Computed values

[r²SCAN0] dilithium tetrafluoroberyllate (Fd-3m, #227): average volume per atom = 8.0 A^3/atom [experiment: Li2BeF4 (R-3): volume 10.82 Å³/atom (diffraction)]
[r2SCAN] Mn3V3O8 (C2/m): average volume per atom = 10.9 A^3/atom
[PBE] Sr2Rh5B4 (Fmmm, #69): net magnetic moment μ = 0.00 Bohr magnetons per atom
[r²SCAN+rVV10] Hf3Ni3Sb4 (Cm, #8): net magnetic moment μ = 0.00 Bohr magnetons per atom
[r2SCAN] Ba3TeO4Cl2 (Amm2, #38): net magnetic moment μ = 0.00 Bohr magnetons per atom
[r2SCAN] YMn2H6 (F-43m): heat of formation = -0.38 eV/atom
[PBE] lithium aluminum nitride (I-42d, #122): net magnetic moment μ = 0.00 Bohr magnetons per atom
[r²SCAN+rVV10] CuS2Br6 (P-1, #2): crystallographic density Dx = 4.12 g cm⁻³, E_compound − E_competing phases = 38 meV/atom, cohesive energy of the solid = 2.26 eV/atom